DFT results

[the RPA on the volume (on r²SCAN's orbitals)] ZrCuSiAs (P4/nmm): equilibrium volume V_0 within the random phase approximation (RPA) = 16.17 Å³/atom
[r2SCAN] β-zinc diphosphide: bulk modulus K = 76 GPa [lab value: bulk modulus = 64.5 GPa (single crystal, ultrasonic velocities)]
[r2SCAN] ScTcGa (Imma): density = 7.03 g cm⁻³, signed distance to the hull of all other phases (positive above) = -15 meV/atom, cohesive energy per atom = 4.91 eV atom⁻¹, density of states at the Fermi energy = 0.72 per eV per atom
[r2SCAN] YNi2Ga (Pmma): theoretical electronic band gap = 0.0 eV
[HSE06] Mg2RuO4 (P4_122): ΔH_f = -2.1 eV atom⁻¹
[r²SCAN+rVV10] Pd(AsF6)2(001) surface (P-1): valence band maximum below the vacuum level = 10.0 eV
[r2SCAN] Mn3B (Pnma): modulus of rigidity = 114 GPa, Young's modulus E = 251 GPa
[r2SCAN] Ho2Fe3Al(21-31) surface (R-3m): electron work function = 3.3 eV
[r2SCAN] Ca3FeO6 (R-3): bulk modulus K = 112 GPa
[HSE06] forsterite (magnesium orthosilicate): theoretical electronic band gap = 6.7 eV [lab value: band gap = 7.8 eV (forsterite)]
[HSE06] ZnMnS2 (P3m1): theoretical smallest direct band-gap energy E_g,dir = 3.32 eV
[r²SCAN+rVV10] NbAsTe (Immm): ΔH_f = -0.5 eV atom⁻¹
[r2SCAN] In2SnS(110) surface (I-42d): valence band maximum below the vacuum level = 4.8 eV
[r2SCAN] Zr8Bi (I4/mmm), (100) surface: surface energy per unit area = 1.6 J m-2
[r2SCAN] FeIr4(120) surface (I4/m): surface energy per unit area = 2.9 J m-2
[diffusion Monte Carlo on cohesion (with LDA's fixed nodes)] NaMgSb (P4/nmm): diffusion Monte Carlo cohesive energy = 2.37 eV atom⁻¹
[PBEsol] MnFe2B4 (Immm) (remark: the magnetic order is undecided): magnetization M = 0.1 μ_B/atom
[r2SCAN] CuBe2GaS4 (I-42m): bulk modulus K = 92 GPa
[r2SCAN] ScHf3N4 (R-3m): magnetization M = 0.0 μ_B/atom
[HSE06] InSbS4 (I-4): theoretical electronic band gap = 2.9 eV
[r2SCAN] Ca5Rh19P12 (P-62m): volume = 15 Å³/atom [lab value: volume = 14.81 Å³/atom (diffraction)]
[r2SCAN] rock-salt yttrium arsenide (Fm-3m): theoretical electronic band gap = 0.0 eV
[r2SCAN] Fe3Ir (P-6m2): largest atomic magnetic moment = 3.08 μ_B, volume magnetization μ_0M = 0.00 T, unsigned degree of spin polarisation at E_F = 0.00 %, E(lowest non-FM order) − E(FM) = -76.6 meV per magnetic atom
[r2SCAN] pyrite-type palladium pernitride: modulus of rigidity = 41.1 GPa, Young's modulus E = 103 GPa